Simulation summary

Task: estimate the MACE-MPA-0+D3(BJ) (machine-learned potential) result for rhombohedral BiCaBaSbO6 [R3].
Answer: atomic volume 15.1 Å^3/atom

Q: What does r²SCAN+SOC give for hexagonal ZnHf4C2P [P-6m2]?
A: The atomic volume is 15.7 Å^3/atom.

Task: estimate the rigid-ion Morse (force field) result for Ba2ZrSnO6 [P4/mmm].
Answer: atomic volume 14.4 Å^3/atom

Q: What does SevenNet-0+D3(BJ) (machine-learned potential) give for trigonal In2NP [P3m1]?
A: The atomic volume is 20.2 Å^3/atom.

Task: estimate the BEEF-vdW result for rhombohedral Bi2As2STe5 [R3m].
Answer: atomic volume 31.9 Å^3/atom

Q: What does OFR2 give for orthorhombic titanium monotelluride (TiTe) [Pnma]?
A: The atomic volume is 21.0 Å^3/atom.
In the lab, TiTe (P63/mmc) shows a volume of 20.34 Å³/atom (diffraction).

Task: estimate the DFT-r2SCAN result for MoWAl [Cmcm].
Answer: atomic volume 15.4 Å^3/atom

Q: What does DFT-r2SCAN give for monoclinic Hg2Cu4SiGeS8 [Pm] (-1% uniaxial deformation along [100])?
A: The atomic volume is 19.5 Å^3/atom.

Task: estimate the DFT-HSE06 result for monoclinic Y4Si3Ge5 [C2].
Answer: atomic volume 20.7 Å^3/atom

Q: What does DFT-r2SCAN give for tetragonal SnMnNa2S4 [I-4]?
A: The atomic volume is 25.4 Å^3/atom.

Q: What does PET-MAD-S 1.6 (machine-learned potential) give for rhombohedral Al3GaN4 [R-3m]?
A: The atomic volume is 8.5 Å^3/atom.

Task: estimate the DFT-PBEsol result for orthorhombic SnMg2Ca2Ge [Imma].
Answer: atomic volume 25.1 Å^3/atom